crystal & symmetry & system & lab value & theory & result \\
\hline
SrHOI & C2/m, #12 & La_Sr defect, 1 in 8 & - & DD-r2SCANH & theoretical largest spacing between adjacent energy levels near the Fermi level 4.601 eV; theoretical energy gap between occupied and unoccupied states 1.632 eV; cell spin magnetic moment 1 Bohr magnetons; maximum atom-resolved spin moment 0.428 Bohr magnetons \\
InS & Pnnm & Ni substituting for S, 1 in 16 & undoped InS (Pnnm): band gap = 1.9 eV (single crystal, 300 K, optical measurements) & DD-RSH-CAM & theoretical largest spacing between adjacent energy levels near the Fermi level 2.089 eV; theoretical energy gap between occupied and unoccupied states 2.089 eV \\
LiNbO3-type magnesium titanium trioxide & R3c, #161 & Sn_Ti defect, 1 in 8 & undoped MgTiO3 (geikielite, R-3): band gap = 3.7 eV & DFT-HSE06 & theoretical largest spacing between adjacent energy levels near the Fermi level 5.208 eV; theoretical energy gap between occupied and unoccupied states 5.208 eV \\
Mo2BiCuO8 & P1, #1 & Bi_Mo⁰ defect (5-fold site), 36-atom cell & - & DFT-PBEsol & theoretical largest spacing between adjacent energy levels near the Fermi level 0.809 eV; theoretical energy gap between occupied and unoccupied states 0.000 eV \\
zinc metasilicate & Ibam, #72 & - & - & DFT-HSE06 & theoretical largest spacing between adjacent energy levels near the Fermi level 5.383 eV; theoretical energy gap between occupied and unoccupied states 5.383 eV \\
elemental selenium & P212121, #19 & Va_Se⁰ defect (site 1 of 4), 32-atom cell & undoped Se (hexagonal tellurium structure): band gap = 1.8 eV (298 K) & r2SCAN+D3(BJ) & theoretical largest spacing between adjacent energy levels near the Fermi level 1.534 eV; theoretical energy gap between occupied and unoccupied states 1.534 eV \\
GaCuBe2Te4 & I-42m, #121 & In_Ga defect, 1 in 4 & - & DFT-PBEsol & theoretical largest spacing between adjacent energy levels near the Fermi level 0.692 eV; theoretical energy gap between occupied and unoccupied states 0.692 eV \\
tetradymite-type Sb2SeTe2 & R-3m & Hf substituting for Sb, 1 in 14 & undoped Sb2SeTe2 (R-3m): band gap = 0.34 eV (296 K, optical transmission) & optB88-vdW & theoretical largest spacing between adjacent energy levels near the Fermi level 0.307 eV; theoretical energy gap between occupied and unoccupied states 0.000 eV \\